At the GGA-PBE level, the (0 1 0) surface plane of Ba3Al2Si2 in Immm, orthorhombic (film 5.0 angstroms in thickness) shows a computed band gap of 0.00 eV.
At the HSEsol level, Cd2SeTe in P3m1, trigonal shows a computed band gap of 1.04 eV.
At the HSE06@PBE level, a sheet of Ga6TeSe5 in Cm (2 layers) shows a computed band gap of 2.12 eV.
At the GGA-PBE level, the (1 1 0) surface plane of rocksalt CdSe (film 4.0 angstroms in thickness) shows a computed band gap of 0.88 eV. Measurements on bulk CdSe (phase not stated) find a band gap of 1.74 eV (bulk material).
According to PBE0@PBE, a nanosheet of Sn3PtSe8 in C2/m, monoclinic (1 monolayer) has a computed band gap of 2.22 eV.
At the HSE06@PBE level, CdZn3O4 in Cm, monoclinic shows a computed band gap of 1.97 eV. In experiments on CdZn3O4 (alloy, P63mc), the band gap is 2.46 eV (film, near-band-edge luminescence).
At the HSEsol level, the (11-20) surface of CdZnTe2 in P3m1 (9.0 Å film) shows a computed band gap of 2.45 eV.
According to SCC-DFTB+LJ (tight binding), the (1 1 1) surface plane of C in Fd-3m, cubic (H-capped slab of thickness 14.4 Å) has a computed band gap of 7.10 eV. In the lab, bulk C (diamond II, Fd-3m) shows a band gap of 5.47 eV.
At the PBE0 level, In3GaPSb3 in Pmm2, orthorhombic (remark: doubtful: the step to a band edge, which was taken from another method's bands, may not hold here) shows a computed band gap of 0.00 eV.
According to DFT-LDA, InPb3Al8 in P-3m1 has a computed band gap of 0.00 eV.
At the DFT-LDA level, the (0 1 0) surface plane of TiCoNi2Al2 in Amm2, orthorhombic (film 8.3 angstroms in thickness) shows a computed band gap of 0.00 eV.
At the GGA-PBE level, HfTiSi4 in Pm, monoclinic shows a computed band gap of 0.00 eV.
According to GGA-PBEsol, In5AlSb6 in Pm, monoclinic (remark: doubtful: so small a gap may close between the k-points) has a computed band gap of 0.03 eV.
According to GGA-PBE, a nanosheet of Sb2SSeTe in R3m, rhombohedral (1 monolayer) has a computed band gap of 0.96 eV.
At the DFT-LDA level, a nanosheet of BN in Fmm2, orthorhombic (5-layer-thick film) shows a computed band gap of 4.15 eV. When BN (hexagonal, P63/mmc) is measured, the band gap is 5.9 eV (monolayer, 298 K, approximate value).
According to GGA-PBEsol, the (11-20) surface plane of GaAlAs2 in P3m1, trigonal (film 6.1 angstroms in thickness) has a computed band gap of 0.94 eV.